trigonal CuZnCrF$_6$ in P$\bar{3}$1c by DFT-r2SCAN → magnetization M 0.33 μB/atom
tetragonal BaCaSn$_2$O$_6$ in P4/mmm, same cell size and shape as SrCaSn$_2$O$_6$ by DFT-PBE → theoretical E$_g$ 1.22 eV
Sr2HfZrO6 in P4/mmm by DFT-r2SCAN → formation energy from the elements -3.58 eV atom⁻¹
HfNbTi2O8 in C2/m by DFT-PBEsol (remark: doubtful) → average DOS within approximately ±0.4 eV of the Fermi level 0.339 states/eV per atom, near-E$_F$ spin polarization 30.18 %
hexagonal MoReSe$_4$ in P$\bar{6}$m2 by rev-vdW-DF2 → magnetization M 0.06 μB/atom
Ta2O5 in Cmmm, -3.6% biaxial strain in the (001) plane by HSE06@PBE → theoretical E$_g$ 4.00 eV; vs lab value: Ta2O5 (phase not stated): band gap = 4.0 eV (n-type)
hexagonal Mg$_3$Hg$_3$As$_2$P in P$\bar{6}$ by PBE+SOC (remark: doubtful: it includes the strain energy of another functional's geometry) → formation energy from the elements -0.22 eV atom⁻¹
rhombohedral In$_3$AlO$_6$ in R3, biaxial ε$_∥$ = +0.8%, (0001) plane by RPBE → theoretical lowest direct bandgap 2.090 eV
orthorhombic AuAl in Cmmm by DFT-PBEsol → average DOS within approximately ±0.2 eV of the Fermi level 0.221 states/eV per atom, average electron speed at the Fermi level 12.17 10⁵ m/s
RhMn in Pm-3m by DFT-PBEsol → density 9.823 g/cm³, average nearest-neighbor distance 2.588 angstrom, cell length a 2.988 angstrom, mean bond length between the Mn site and its 8 nearest neighbours 2.588 angstrom; vs lab value: a = 3.044 Å (diffraction)
Pt4GeSi3 in Pm, +0.8% uniaxial strain along [010] by DFT-PBE → cell length a 5.695 angstrom, b-axis length 3.678 angstrom, length of lattice vector c 6.030 angstrom, density 12.32 g/cm³, average nearest-neighbor distance 2.445 angstrom, smallest first-neighbour distance of platinum 2.416 angstrom
chalcopyrite MgSnAs$_2$ in I$\bar{4}$2d by DFT-r2SCAN → B$_0$ 54 GPa